BiInS in C2/m by r2SCAN+rVV10 → lattice thermal conductivity along the a axis at 300 K from the Boltzmann transport equation with r2SCAN 1.33 W/mK, component of the lattice thermal conductivity tensor along b at 300 K (DFT-r2SCAN, BTE) 6.21 W/mK, lattice thermal conductivity along the c axis at 300 K (BTE, r2SCAN) 1.96 W/mK, phonon mean free path at which the normalized cumulative κL reaches 0.5 (BTE with r2SCAN, T = 300 K) 36.7 nm, directionally averaged lattice thermal conductivity κl at 300 K for a monoisotopic composition (Peierls–Boltzmann equation, r2SCAN) 3.07 W/mK, fractional four-phonon contribution to the inverse lifetime of heat-carrying phonons at 300 K from Boltzmann transport theory at the r2SCAN level 10.7 %
CdGaSbS in Pmn2₁, (110) surface plane by r2SCAN meta-GGA → surface energy per unit area 0.40 J/m²
β-NaFeO2-type lithium gallium disulfide by r2SCAN meta-GGA → ΔHf -1.19 eV/atom
6H-Ba₃SrTa₂O₉ by HSE06 hybrid DFT → calculated smallest direct gap 5.75 eV
CuGa₃P₂Se₂ in P4̄m2 by r2SCAN meta-GGA → hole effective mass in the heaviest direction 1.22 m_e, energy separation between the highest and second-highest valence bands at the VBM k-point 0.00 eV, smallest separation ΔE_min to the next band for near-edge hole states 0.00 eV, magnitude of the exchange splitting of the valence band edge 0.00 eV
Mn₂AgZn₉ in P4/mmm, (110) surface plane by r2SCAN meta-GGA → surface energy per unit area 1.19 J/m²
Sr3CaO4 in Pm-3m by r2SCAN+rVV10 → calculated density 4.69 g/cc, E_hull (compound itself excluded from the hull) 38 meV atom⁻¹, cohesive energy (E_coh) 5.49 eV/atom
Y₂B₃C₂ in Cmmm by phonons alone in r2SCAN, at 300 K → electron mean free path λ at 300 K (r2SCAN, with any SOC correction) 7.0 nm, resistivity due to phonon scattering at 300 K, calculated with the r2SCAN functional and any correction for spin-orbit interaction 21.68 micro-ohm cm
SrIn2O4 in Pnma by strained cells' levels (r2SCAN, without spin-orbit coupling) → conduction-band deformation potential 5.4 eV
Ta₂Te₂S in P2₁/m by r2SCAN meta-GGA → calculated density 9.45 g/cc, E_hull (compound itself excluded from the hull) 64 meV atom⁻¹, cohesive energy (E_coh) 5.30 eV/atom, density of states at the Fermi energy 0.34 per eV per atom
Zr₃Ni₃Sb₄ in I4̄3d by HSE06 hybrid DFT → ΔHf -0.81 eV/atom
TiMo₅ in C2/m by r2SCAN+D4 → energy width of the hyperbolic regime 0.00 eV, C*ab 1, color coordinate L* 81, a* 0.00, b* component in CIE L*a*b* color space -1, plasma energy (minimum over polarisation directions) 6.12 eV
KBaTa2O6 in Fm-3m by r2SCAN meta-GGA → net transport spin polarization along the majority-spin direction 0.00 %, ħω_p (minimum over directions) 3.97 eV, largest plasma energy ħω_p along any direction 3.97 eV, ρλ figure of merit 20.9 10⁻¹⁶ Ω m², best-axis ρλ product 20.9 10⁻¹⁶ Ω m², ρλ along the worst axis 20.9 10⁻¹⁶ Ω m²
Ag2CdSnTe2Se2 in Fmm2 by r2SCAN+rVV10 → phonon mean free path at which the normalized cumulative κL reaches 0.5 (BTE with r2SCAN, T = 300 K) 4.8 nm, fractional four-phonon contribution to the inverse lifetime of heat-carrying phonons at 300 K from Boltzmann transport theory at the r2SCAN level 38.5 %
Ca₂MgAl₂Si₃O₁₂ in P1̄ by r2SCAN meta-GGA → modulus of elasticity in shear 80 GPa, tensile modulus 200 GPa
Ba₂Cu₃O₅ in Cmmm by Boltzmann equation in the hybrid HSE06 → ratio of coherences' conductivity κC to total lattice thermal conductivity at 300 K (Boltzmann equation, HSE06) 8.37 %, phonon ⟨Γ/ω⟩ at 300 K (HSE06, BTE) 2.74 %
SrCu₃Sn₄O₁₂ in Im3̄ by r2SCAN+U → minimum optical vibrational frequency 117 cm⁻¹
sodium yttrium orthosilicate (NaYSiO₄) in Pnma by HSE06 hybrid DFT → calculated smallest direct gap 6.25 eV, calculated Eg^SOC 6.08 eV
In₂Sn₃Bi₂ in Pnnm by r2SCAN+rVV10, with independent particles → extinction coefficient k of the film at 193 nm 1.95, index of refraction of the film at 193 nm 0.41, thickness needed to block 193 nm light to OD 3 61 nm
Ca3VO6 in Cmc21 by HSE06, on the structure from r2SCAN, of the electrons alone, at long wavelengths → birefringence magnitude 1.527, real part of the refractive index 2.382
Hf4C3N in R-3m by r2SCAN meta-GGA → average volume per atom 12.3 Å³/atom
Sc₃Ni₄As₄ in Immm by r2SCAN meta-GGA → bulk elastic modulus 139 GPa
FeB₂O₄ in P1̄ by r2SCAN+U → magnetic moment 0.00 μB/atom
Os₂TaAl in Fm3̄m, (331) surface plane by r2SCAN meta-GGA → surface energy per unit area 3.46 J/m²
AgZn₂InPo₄ in I4̄2m by r2SCAN meta-GGA → phonon mean free path at which the normalized cumulative κL reaches 0.5 (BTE with r2SCAN, T = 300 K) 69.9 nm, fractional four-phonon contribution to the inverse lifetime of heat-carrying phonons at 300 K from Boltzmann transport theory at the r2SCAN level 30.7 %
Cs₂Zr(BO₃)₂ in R3̄m, (0001) surface plane by r2SCAN meta-GGA → surface energy per unit area 0.07 J/m²
CoNiSi in Pnma by r2SCAN meta-GGA → average volume per atom 10.6 Å³/atom
1T-PdSe2 in P-3m1 by r2SCAN meta-GGA → energy width of the hyperbolic regime 0.00 eV, C*ab 1, color coordinate L* 89, a* -1, b* component in CIE L*a*b* color space 1, plasma energy (minimum over polarisation directions) 4.40 eV
MgCdO₂ in Pna2₁, temperature: 900, bands: hse06, carriers: electrons, doping: 19 by strained cells' levels (r2SCAN, without spin-orbit coupling) → conduction-band deformation potential 1.2 eV
ZrCu₃ in Pmmn by r2SCAN meta-GGA → rms Fermi velocity 3.96 10⁵ m/s, intraband plasma frequency for a-axis polarisation 3.40 eV, ωp,b 4.81 eV, ωp,c 3.99 eV
orthorhombic CrVO4 in Cmcm by HSE06 hybrid DFT → calculated electronic band gap 3.73 eV [experiment: optical gap = 2.62 eV (from a Tauc plot for direct transitions, at room temperature, by optical absorption, on a pressed polycrystalline pellet)]
CaCu₃Ga₂ in P6/mmm by r2SCAN meta-GGA → ΔHf -0.28 eV/atom